Simulation summary

Within HSE06, BaSr5O6 in C2/m is found to have a calculated minimum direct band gap of 4.42 eV.
La2ThSe5 in Pnma was studied in HSE06, where its calculated minimum direct band gap equals 1.82 eV.
Nd3TmO6 in R-3 was studied in HSE06 (remark: 4f levels left out), where its calculated minimum direct band gap equals 5.57 eV and its calculated band-gap energy (incl. SOC) equals 5.51 eV.
Ba(SCN)Cl in P21/m was studied in r²SCANh, where its calculated minimum direct band gap equals 5.34 eV, its calculated band-gap energy (incl. SOC) equals 5.21 eV, its crystallographic density D_x equals 3.26 g/cm^3 and its decomposition energy ΔE_d (compound minus competing phases) equals 89 meV/atom.
Within vdW-DF-cx, SbSiTe3 in R-3 is found to have a calculated minimum direct band gap of 0.31 eV. In the lab, it shows a band gap of 0.6 eV (powder, optical absorption edge).
Within HSE06, SbSe2 in #12 is found to have a calculated minimum direct band gap of 1.46 eV.
Ca3Ga2N4 in #15 was studied in HSE06, where its calculated minimum direct band gap equals 3.18 eV.
Within HSE06, CaRh2O4 in Pnma is found to have a calculated minimum direct band gap of 2.80 eV.
Within HSE06, Ba2AgInO4 in #123 is found to have a calculated minimum direct band gap of 3.20 eV.
Within HSE06, SbO2(OH) in #14 is found to have a calculated minimum direct band gap of 3.91 eV and a calculated band-gap energy (incl. SOC) of 3.92 eV.
PrGaO3 in Pnma was studied in HSE06 (remark: 4f levels left out), where its calculated minimum direct band gap equals 5.60 eV.
Mg3CdS4 in #166 was studied in HSEsol, where its calculated minimum direct band gap equals 3.28 eV, its calculated band-gap energy (incl. SOC) equals 2.80 eV, its crystallographic density D_x equals 3.65 g/cm^3 and its decomposition energy ΔE_d (compound minus competing phases) equals 37 meV/atom.